Simulation summary

r2SCAN+rVV10 predicts that ordered Ga₀.₂₅Al₀.₇₅As (P2/m, #10) has a volume per atom of 18.2 A^3/atom.
r²SCAN gives chalcopyrite-type CuPN₂ (+0.75% uniaxial strain along [110]) a total energy per atom referenced to zero strain of 0.370 meV per atom and a uniaxial stress (+ tensile, − compressive) of 1.975 GPa.
optB88-vdW gives HfCu₅Al₄ (P4/mmm, #123) a density of states N(E) averaged over approximately EF ± 0.2 eV of 0.364 states/eV per atom.
PBEsol+SOC gives Mg₂Rh₃In (Cmmm, #65) a density of states N(E) averaged over approximately EF ± 0.2 eV of 0.418 states/eV per atom.
MS-B86bl gives MnCo₅Pt₂ (I4/mmm, #139) a magnetic moment per atom of 1.70 μB per atom.
PBEsol gives Hf₂VMo₂ (R3̄m, #166) an elastic stiffness c33 of 273.7 GPa, an elastic stiffness c44 of 55.07 GPa, a Poisson's ratio (Hill) of 0.358, a polycrystalline P-wave velocity of 4.412 km s⁻¹, a transverse wave speed cT in a polycrystalline solid of 2.073 km s⁻¹ and a Debye temperature derived from elastic moduli of 271.0 K.
LDA predicts that Ca₄AlAs (P4/mmm, #123) has a formation energy from the elements of -0.55 eV/atom.
LDA predicts that Mg₂HgO₃ (R3̄m, #166) (remark: doubtful: it includes the strain energy of another functional's geometry) has a formation energy from the elements of -2.25 eV/atom.
r²SCAN gives Nb₂Ta₃V (R3̄m, #166) a formation energy from the elements of 0.10 eV/atom.
PET-OMAD-S (machine-learned potential) gives CdBe5S5Se (P3m1) a bulk elastic modulus of 81 GPa.
r²SCAN gives Ca2Mg3Pd2 (C2/m) (+1% biaxial strain in the (001) plane) an a of 10.69 Å, a cell length b of 4.336 Å, a lattice constant c of 7.625 Å, a crystal density of 3.770 g/cc, an average nearest-neighbor distance ⟨dNN⟩ of 2.830 Å and a d_min(Ca–first shell) of 3.041 Å.
PET-OMat-S (machine-learned potential) gives chalcopyrite magnesium silicon nitride (I4̄2d, #122) an isotropic average of the lattice thermal conductivity tensor at room temperature of 51.52 W m-1 K-1, an in-plane (⊥ c) lattice thermal conductivity at room temperature of 54.27 W m-1 K-1, a lattice thermal conductivity κL along c at room temperature of 46.01 W m-1 K-1 and a directionally averaged lattice thermal conductivity at room temperature without isotope scattering of 54.46 W m-1 K-1. Measurements on MgSiN2 (Pna21) find a thermal conductivity of 23 W/(m K) (ceramic, 300 K) and a thermal conductivity of 23 W/(m K) (polycrystal, 300 K).
PBEsol+U predicts that Fr₂MoAgI₆ (Fm3̄m, #225) has a maximum site-projected spin moment of 2.378 Bohr magnetons.
AM05 gives BaLaSn2Ge2 (P-3m1) (remark: doubtful: it includes the strain energy of another functional's geometry) a formation energy from the elements of -0.57 eV/atom.
PBEsol gives wolframite-type indium orthotantalate (+0.5% uniaxial strain along [010]) a calculated Eg (direct) of 3.844 eV.
LDA gives RbNa2H3 (Immm) (+0.75% uniaxial strain along [001]) (remark: without LO-TO splitting) an ω_max(Γ) of 918 cm^-1.
PET-OMAD-S (machine-learned potential) gives D022 VNi₃ (I4/mmm, #139) (+1.5% biaxial strain in the (001) plane) a volume per atom of 10.9 A^3/atom. In the lab, unstrained VNi3 (I4/mmm) shows a volume of 11.14 Å³/atom (diffraction).
r2SCAN+D4 predicts that Be₂PN₃ (Cmc2₁, #36) (at 10 GPa) has a calculated band-gap energy of 5.50 eV.
PBEsol gives BaCa₈As₆ (R3̄, #148) an a of 8.295 Å, a lattice constant c of 21.92 Å, a crystal density of 3.462 g/cc, an average nearest-neighbor distance ⟨dNN⟩ of 2.921 Å and a mean interatomic distance between arsenic and its 7 nearest neighbouring atoms of 3.067 Å.
MS2 predicts that AgCu₇ (Fm3̄m, #225) (remark: doubtful: it includes the strain energy of another functional's geometry) has a formation energy from the elements of 0.06 eV/atom.
r²SCAN predicts that 9R-barium ruthenium trioxide (-3.6% uniaxial strain along [11-20]) has an a of 5.762 Å, a lattice constant c of 21.70 Å, a crystal density of 7.044 g/cc, an average nearest-neighbor distance ⟨dNN⟩ of 2.140 Å, a d_min(Ru–first shell) of 1.954 Å and a maximum first-shell bond length around ruthenium of 2.011 Å. Experimentally, unstrained BaRuO3 (9R, R-3m) has a = 5.75, c = 21.6 Å (ceramic).
BEEF-vdW gives CdAlPSe (R3m) a calculated Eg (direct) of 1.335 eV.
r²SCAN gives Sr3AsCl3 (Pm-3m) (remark: without LO-TO splitting) an ω_max(Γ) of 179 cm^-1.
MACE-MPA-0 (machine-learned potential) gives Sc₂CO (R3̄m, #166) a lowest optical-branch frequency at the BZ center (negative for an imaginary mode) of 43.38 cm^-1.
HSEsol predicts that Ag₂SbS₃ (Imm2, #44) (remark: doubtful: it relaxed to a cell whose proportions differ from the given one's by over 8%) has a lowest optical-branch frequency at the BZ center (negative for an imaginary mode) of 39.05 cm^-1.
PBEsol predicts that Sr₃FeO (Pm3̄m, #221) (remark: doubtful: the run may have ended in a false, metastable or unconverged electronic or spin state) has an ω_max(Γ) of the simulation cell of 244.0 cm^-1.
PET-MAD-S 1.6 (machine-learned potential) gives La₂Bi (I4/mmm, #139) a formation energy from the elements of -0.93 eV/atom.
vdW-DF2 predicts that Cu₆SnTeSe₄S₄ (Imm2, #44) has a density of states N(E) averaged over approximately EF ± 0.4 eV of 0.401 states/eV per atom.
AK13 predicts that ilmenite-type ZnGeO3 (R-3) (on the lattice of ZnTiO3) has a calculated band-gap energy of 3.11 eV.
PBEsol gives RbAgTe (P6̄m2, #187) a formation energy from the elements of -0.60 eV/atom.
rVV10 gives Mg4Cl3FAt4 (I-42m) a lowest optical-branch frequency at the BZ center (negative for an imaginary mode) of -105.6 cm^-1.
AM05 predicts that B₃AlSb₃As (Amm2, #38) (at 1.5 GPa) has a volume per atom of 19.1 A^3/atom.